Ge3SiO8 (P2) | PBEsol | mean atomic volume 8.8 Å³/atom
RbCuTe (P4/nmm), +0.5% biaxial strain in the (001) plane | PBE | strain-induced change in total energy 0.162 meV per atom | avg. in-plane stress (+ = tension) 0.204 GPa
intermetallic V4Zn5 (#139), -1.6% isotropic strain within the (001) plane | PBEsol | lattice strain Δd/d0 of the (001) planes 2.261 %
AlAsGaSb (#24) | PBEsol (remark: without LO-TO splitting) | highest Γ-point phonon frequency 350 cm-1
AuNiSnBi (P3m1) | MACE-MPA-0 (machine-learned potential) | K0 83 GPa
hafnium molybdenum carbide (HfMoC) (#62) | PBE | formation energy -0.42 eV/atom
copper neodymium oxide (CuNdO2) (#141), constrained to the NaNdO2 lattice | PBE | average nearest-neighbour interatomic distance 2.368 Å | mean distance between the copper site and the 4 closest atoms 2.413 Å
CN2Nb2V (#164) | MACE-MPA-0 (machine-learned potential) (remark: without LO-TO splitting) | highest Γ-point phonon frequency 505 cm-1
C6HfSi5 (#146) | PET-OMAD-S (machine-learned potential) | modulus of rigidity (Hill average) 122.0 GPa | E_VRH 302.7 GPa | stiffness matrix element C11 371.8 GPa | stiffness matrix element C12 147.7 GPa | stiffness matrix element C13 92.89 GPa | stiffness matrix element C33 346.1 GPa
B1 strontium sulfide, +1% strain applied along the [001] axis | r2SCAN (remark: without LO-TO splitting) | highest Γ-point phonon frequency 187 cm-1; vs experimental value: unstrained SrS (Fm-3m): zone-centre TO phonon 185 cm⁻¹
AsIn4N3 (#215) | PET-MAD-S 1.6 (machine-learned potential) (remark: without LO-TO splitting) | highest Γ-point phonon frequency 476 cm-1
kappa-alumina, +1.2% isotropic strain within the (010) plane | PBE | mean atomic volume 9.4 Å³/atom; vs experimental value: unstrained Al2O3 (Pna21): volume 9.03 Å³/atom (diffraction)
ordered Sn0.5Si0.5C (#186), +1.5% [1-100]/[0001] shear strain | LDA | directionally averaged hole effective mass (harmonic mean) 0.482 m₀
Se2SnTe2Zr, two-dimensional structure, +2.4% uniaxial strain along the shortest lattice vector | PBEsol | σ2D (uniaxial, tensile positive) 1.191 N/m
VTi3Si2Ge2 (Pm), +2.4% biaxial strain in the (010) plane | SevenNet-0 (machine-learned potential) | mean atomic volume 15.3 Å³/atom
tungsten disulfide, two-dimensional structure, under an in-plane biaxial strain of +2% | PBE | min. optical phonon freq. at Γ (imag. as negative) 275.1 cm-1
niobium molybdenum sulfide (NbMo3S8) (#44), +1.6% isotropic strain within the (010) plane | r2SCAN+D3(BJ) (remark: doubtful) | DOS within ~0.4 eV of EF 0.222 states/eV per atom
intermetallic Ca6AuGa (#12) | PET-OMAD-S (machine-learned potential) (remark: without LO-TO splitting) | highest Γ-point phonon frequency 191 cm-1
AlOScSi (#166) | r2SCAN | mean atomic volume 16.0 Å³/atom
scandium vanadium telluride (ScVTe10), two-dimensional structure, under an in-plane biaxial strain of -0.8% | PBE | magnetic moment per atom 0.06 μ_B/atom
intermetallic Co2Ni2Al3 (#166), +1.2% isotropic strain within the (0001) plane | PBEsol | mean atomic volume 12.3 Å³/atom
ClCu3S3Te (#160), +1.5% [1-100]/[11-20] shear strain | WC | directionally averaged hole effective mass (harmonic mean) 0.827 m₀
AgCrS2 (R3m) | r2SCAN | mean atomic volume 18.3 Å³/atom; vs experimental value: volume 18.11 Å³/atom (diffraction)
PdCoSe2 (R-3m) | PBEsol | mean atomic volume 17.6 Å³/atom
ordered Cd0.5Zn0.5S (#115), -1.5% strain applied along the [100] axis | Stillinger-Weber (force field) | min. optical phonon freq. at Γ (imag. as negative) 131.5 cm-1
ordered Sn0.25Ge0.75 (#156) | SCAN (remark: doubtful: it includes the strain energy of another functional's geometry) | formation energy 0.09 eV/atom
intermetallic Fe4CoNi (#38), +1.5% [010]/[100] shear strain | PBE | magnetic moment per atom 2.17 μ_B/atom
Bi2ClITe2 (#156) | PET-OMAD-S+D3(BJ) (machine-learned potential) | min. optical phonon freq. at Γ (imag. as negative) 23.19 cm-1
intermetallic TiTaRu2 (#123), under an applied pressure of 8 GPa | PBEsol | (V − V0)/V0 -2.932 %
YLuTa2O8 (P2) | r2SCAN | computed smallest direct gap 4.914 eV
ordered W0.5Mo0.5S2 (#51), under an applied pressure of 1 GPa | r2SCAN+rVV10 | electron effective mass 0.61 m₀
alpha-cesium tin iodide, -1.6% strain applied along the [001] axis | r2SCAN | computed smallest direct gap 0.401 eV